Formula	Space group	Case	expt.	Functional	Result
ZrBiBaRbCs₂Te₃	P2₁/c	-	-	DFT (r2SCAN)	ρ 4.22 g cm⁻³; atomization energy per atom 3.29 eV per atom
PbLi₃Sb₃Te₇	R3	temperature: 600, bands: hse06, carriers: electrons, doping: 19	-	phonons at Γ and the response to a field (r2SCAN)	effective polar optical phonon energy ħω_po 16 meV
CoGa4Al	I4/mcm	-	-	DFT (r2SCAN)	ρ 6.58 g cm⁻³; signed distance to the hull of all other phases (positive above) 36 meV per atom; atomization energy per atom 3.42 eV per atom; DOS at the Fermi level 0.38 per eV per atom
Ti₅Si₃C	P6₃/mcm	(101̄1) facet	-	DFT (r2SCAN)	specific surface energy 2.3 J m⁻²
perovskite HfSrS₃	Pnma	gap: HSE06, wavelength: 248, thickness: 500	-	r2SCAN+rVV10	calculated E_P at the smallest direct gap 1.38 eV
AlGaSb₂	I4̄2d	-	-	DD-RSH-CAM with spin-orbit coupling	calculated E_gap 1.2 eV
TiSnO3	R3m	-	-	hybrid DFT (HSE06)	ε_∞ 6.16; min ω_opt(Γ) 115 cm⁻¹; highest zone-centre vibrational frequency including the LO shift 733 cm⁻¹
cubic pyrochlore AgSbO₃	-	-	volume = 13.44 Å³/atom (298 K, diffraction)	DFT (r2SCAN)	mean atomic volume 14 Å^3/atom
MgAu2O4	P21/c	-	-	DFT (r2SCAN)	ΔE_f -0.9 eV per atom
Bi₄As₃Te	Pm	-	-	r2SCAN+rVV10	mean atomic volume 29 Å^3/atom
SnBeTe₂	I4̄2d	-	-	HSE06+D3	ΔE_f -0.1 eV per atom
ClF₈B	Amm2	-	-	BSE on r2SCAN	Cl K-edge linear dichroism 1.97 Mb; Bethe-Salpeter exciton binding energy E_b of the first Cl 1s absorption peak 6.2 eV